Q: What does DFT-r2SCAN give for rhombohedral Sn3PbAg3Cu3Si6P12 (R3m)?
A: The mass per unit volume is 4.98 g cm⁻³, the decomposition energy ΔE_d (compound minus competing phases) is 50 meV per atom and the cohesive energy (E_coh) is 3.77 eV per atom.

Q: What does Boltzmann equation in r²SCAN, with Y's mass set to 231 give for tetragonal PaYO4 (I4_1/amd) (temperature: 300, mass of: Y, mass: 231.0)?
A: The relative coherence contribution to the lattice thermal conductivity at 300 K (BTE, r2SCAN, one element's mass changed) is 8.70 %, the 4-phonon to total scattering rate ratio τ_4ph⁻¹/τ_tot⁻¹ for heat-carrying modes with one element's mass rescaled (phonon BTE, r2SCAN, 300 K) is 3.7 %, the κ-weighted median phonon MFP at 300 K with mass substitution on one element (Boltzmann transport, r2SCAN meta-GGA) is 18.0 nm, the r2SCAN phonon thermal conductivity in the a direction at 300 K from Boltzmann transport theory with one element's mass artificially altered is 9.39 W m⁻¹ K⁻¹, the κ_L along b at 300 K (r2SCAN, phonon BTE, modified mass for one element) is 9.39 W m⁻¹ K⁻¹ and the lattice thermal conductivity along the c axis at 300 K (BTE, r2SCAN, one element's mass modified) is 10.02 W m⁻¹ K⁻¹.

Q: What does DFT-r2SCAN give for rhombohedral ScAuO2 (R-3m)?
A: The modulus of rigidity is 44 GPa and the Young's modulus E is 121 GPa.

Q: What does DFT-HSE06 give for CaHf2O5 (P21/c)?
A: The calculated energy gap is 5.40 eV.

Task: estimate the Meep, on r²SCAN with the gap of HSE06 result for Ca2PdO4 (Pbam).
Answer: wire-grid polarizer extinction ratio at 193 nm 18.7 dB and TM transmittance of the wire-grid polarizer at 193 nm 28 %

Task: estimate the DFT-r2SCAN result for HoS2 (P-1).
Answer: atomic volume 23.1 Å3/atom

Q: What does DFT-r2SCAN give for tetragonal SnAuNi4Y5Sb4 (I-4)?
A: The calculated energy gap is 0.26 eV.

Task: estimate the DD-r²SCANH with spin-orbit coupling result for rhombohedral InLiSeS (R3m).
Answer: calculated energy gap 2.15 eV

Q: What does DFT-r2SCAN give for the (017) surface of orthorhombic V3TaB6 (Amm2)?
A: The surface energy is 2.85 J/m^2.

Q: What does r²SCAN+U+rVV10 give for O1-cobalt(IV) oxide?
A: The atomic volume is 9.8 Å3/atom.
Measurements on CoO2 (Cm) find a volume of 10.12 Å³/atom (diffraction).

Task: estimate the r²SCAN+rVV10 result for triclinic Sn2In6Cd2AsP9 (P1).
Answer: calculated energy gap 0.82 eV

Task: estimate the DFT-r2SCAN result for HgZnS2 (I-42d).
Answer: modulus of rigidity 24 GPa and Young's modulus E 64 GPa

Task: estimate the DFT-r2SCAN result for orthorhombic AlZn2O2N (Cmc2_1).
Answer: modulus of rigidity 66 GPa and Young's modulus E 175 GPa

Q: What does r²SCAN+rVV10 give for orthorhombic NaSi3As3 (Pbam)?
A: The E_f is -0.26 eV per atom.

Q: What does DFT-HSE06 give for GdAu3O6 (P-1)?
A: The calculated band gap with SOC is 2.10 eV.

Q: What does DFT-r2SCAN give for the (10-14) surface of Sc4TiTaMo4C10 (R-3m)?
A: The E_vac − E_F is 3.78 eV.

Task: estimate the DFT-PBEsol result for cubic AlCa3O (Pm-3m).
Answer: modulus of rigidity 22 GPa and Young's modulus E 58 GPa

Q: What does DFT-r2SCAN give for LiSc2O3 (P63/mmc)?
A: The atomic volume is 10.6 Å3/atom.

Q: What does DFT-r2SCAN give for orthorhombic Cd2MgSrO4 (Pmn2_1)?
A: The net magnetization is 0.00 μB per atom.

Q: What does r²SCAN+rVV10 give for rhombohedral InSbTe3 (R3m)?
A: The modulus of rigidity is 11 GPa and the Young's modulus E is 29 GPa.

Task: estimate the DFT-r2SCAN result for orthorhombic Os2GeSi2 (Pbcn).
Answer: net magnetization 0.00 μB per atom

Q: What does DFT-r2SCAN give for orthorhombic Ga2MgGeN4 (Cmc2_1)?
A: The bulk modulus is 179 GPa.

Task: estimate the DFT-r2SCAN result for cubic Ni2TaZr3 (Fd-3m).
Answer: mass per unit volume 8.88 g cm⁻³, cohesive energy (E_coh) 5.94 eV per atom and total DOS at the Fermi energy 1.034 per eV per atom

Task: estimate the DFT-r2SCAN result for Al2Re2O9 (Cmc21).
Answer: mass per unit volume 5.55 g cm⁻³, cohesive energy (E_coh) 5.96 eV per atom and total DOS at the Fermi energy 0.127 per eV per atom